{"compound": "SrFe2PbO6", "space_group": "P4/mmm", "method": "r2SCAN", "density of states within about 0.2 eV of the Fermi level [states/eV per atom]": 0.177, "spin polarisation near the Fermi level [%]": -9.45, "largest spin moment on one atom [μB]": 3.148}
{"compound": "Cl6Cs2RbY", "space_group": "#225", "method": "PBE", "density [g/cm³]": 2.808, "mean distance to the nearest neighbour [Å]": 2.979, "lattice constant a [Å]": 11.56, "mean distance from the Rb site to its 6 nearest neighbours [Å]": 3.142}
{"compound": "ordered Mg0.125Zn0.875S0.75Se0.25", "space_group": "#156", "system": "biaxial ε_∥ = +3%, (0001) plane", "method": "r²SCAN+rVV10", "hole mass (harmonic mean over directions) [m_e]": 0.470}
{"compound": "ordered Zr0.25Ti0.75Si0.5Ge0.5", "space_group": "#6", "system": "biaxial ε_∥ = -0.5%, (001) plane", "method": "PBE", "density of states within about 0.2 eV of the Fermi level [states/eV per atom]": 0.390}
{"compound": "Ga3Al2N5", "space_group": "I-4m2", "system": "+1% uniaxial strain along [001]", "method": "PBE", "volume [Å³/atom]": 11.3}
{"compound": "ordered GeS0.5Se0.25Te0.25", "space_group": "#6", "system": "(001) biaxial strain, ε_∥ = +3%, ε_⊥ = 0", "method": "HSE06@PBE", "computed smallest direct gap [eV]": 1.294}
{"compound": "rhombohedral tungsten disulfide", "system": "biaxial ε_∥ = -2.25%, (0001) plane", "method": "PBEsol+D3(BJ)", "volume [Å³/atom]": 15.9, "expt.": "unstrained WS2 (R3m): volume 17.74 Å³/atom (diffraction)"}
{"compound": "thallium lead iodide", "space_group": "#221", "method": "MACE-MPA-0+D3(BJ) (machine-learned potential)", "bulk modulus [GPa]": 21}
{"compound": "ordered Ta0.5Nb0.5Se4", "space_group": "#89", "system": "biaxial ε_∥ = -2.25%, (001) plane", "method": "PBE", "lattice constant a [Å]": 5.853, "lattice constant c [Å]": 6.507, "density [g/cm³]": 6.747, "mean distance to the nearest neighbour [Å]": 2.563, "shortest distance from Ta to its first shell of neighbours [Å]": 2.678, "longest distance from Ta to its first shell of neighbours [Å]": 2.678}
{"compound": "CoFe4", "space_group": "#139", "method": "PBE", "density [g/cm³]": 8.112, "mean distance to the nearest neighbour [Å]": 2.450, "lattice constant a [Å]": 2.450, "lattice constant c [Å]": 19.26, "mean distance from the Co site to its 12 nearest neighbours [Å]": 2.507}
{"compound": "CdPbTe2", "space_group": "#156", "method": "PBE", "computed band gap [eV]": 0.85}
{"compound": "In2GaAlO6", "space_group": "R3", "method": "revPBE", "computed smallest direct gap [eV]": 2.345}
{"compound": "ordered In0.4Ga0.6N", "space_group": "#160", "system": "biaxial ε_∥ = -1.2%, (0001) plane", "method": "GFN1-xTB (tight binding)", "volume [Å³/atom]": 14.2}
{"compound": "Al8C4OS3", "space_group": "#160", "method": "HSE06@PBE", "computed smallest direct gap [eV]": 1.283}
{"compound": "moissanite-6H (silicon carbide)", "system": "P63mc starting geometry (form 1)", "method": "PBEsol", "formation energy [eV/atom]": -0.27, "expt.": "formation enthalpy -65.2 kJ/mol, or -0.338 eV/atom (6H, 298 K)"}
{"compound": "P2TiV", "space_group": "#44", "system": "(010) biaxial strain, ε_∥ = +2.4%, ε_⊥ = 0", "method": "SevenNet-0 (machine-learned potential)", "energy relative to the unstrained cell [meV/atom]": 15.07, "mean in-plane stress, positive in tension [GPa]": 6.721}